Band gap: calculated and measured

### perovskite YbFeO3
| source | value | notes |
|---|---|---|
| DFT (PBEsol) | 0.00 eV | calculated |
| DFT (r2SCAN) | 0.16 eV | calculated |
| hybrid DFT (HSE06) | 3.66 eV | calculated |
| PBE0 | 4.43 eV | calculated |
| DFT (LDA) | 0.00 eV | calculated |
| measured | 2.1 eV | optical gap, orthorhombic |

### BaV2O5(SeO3) (Pnma)
| source | value | notes |
|---|---|---|
| DFT (LDA) | 1.85 eV | calculated |
| DFT (PBE) | 1.85 eV | calculated |
| hybrid DFT (HSE06) | 3.25 eV | calculated |
| B3LYP, on the r2SCAN structure | 3.55 eV | calculated |
| DFT (PBEsol) | 1.86 eV | calculated |
| measured | 2.13 eV | powder, UV-vis diffuse reflectance |

### La7Ir3 (P63mc)
| source | value | notes |
|---|---|---|
| DFT (PBE) | 0.00 eV | calculated |
| optB86b-vdW | 0.00 eV | calculated |
| DFT (r2SCAN) | 0.00 eV | calculated |
| measured | 0 eV | D10_2, a metal, no gap |

### Y3Ru4Ge13 (Pm-3n)
| source | value | notes |
|---|---|---|
| DFT (r2SCAN) | 0.00 eV | calculated |
| measured | 0 eV | cubic Pm3n, a metal, no gap |

### SrZn2P2 (P-3m1)
| source | value | notes |
|---|---|---|
| GW (G₀W₀@r2SCAN) | 1.67 eV | calculated |
| DFT (PBEsol) | 0.70 eV | calculated |
| GW (G₀W₀@PBE) | 1.39 eV | calculated |
| hybrid DFT (HSE06) | 1.47 eV | calculated |
| DFT (PBE) | 0.82 eV | calculated |
| measured | 1.7 eV | optical gap, an indirect gap, at an unstated temperature, from a diffuse-reflectance Tauc plot, on a powder |

### PbCrO4 (P21/c)
| source | value | notes |
|---|---|---|
| DFT (PBEsol) | 1.73 eV | calculated |
| DFT (r2SCAN) | 2.06 eV | calculated |
| hybrid DFT (HSE06) | 2.85 eV | calculated |
| PBE0 | 3.82 eV | calculated |
| DFT (PBE) | 1.93 eV | calculated |
| measured | 2.3 eV | - |

### Nb3Rh (Pm-3n)
| source | value | notes |
|---|---|---|
| HSEsol | 0.00 eV | calculated |
| GW (G₀W₀@PBEsol) | 0.00 eV | calculated |
| DFT (r2SCAN) | 0.00 eV | calculated |
| DFT (LDA) | 0.00 eV | calculated |
| TM | 0.00 eV | calculated |
| measured | 0 eV | A15, a metal, no gap |

### 6R-CaSi2
| source | value | notes |
|---|---|---|
| DFT (LDA) | 0.00 eV | calculated |
| vdW-DF | 0.00 eV | calculated |
| hybrid DFT (HSE06) | 0.00 eV | calculated |
| DFT (PBE) | 0.00 eV | calculated |
| DFT (PBEsol) | 0.00 eV | calculated |
| measured | 0 eV | 6-layer polytype, metallic, no gap |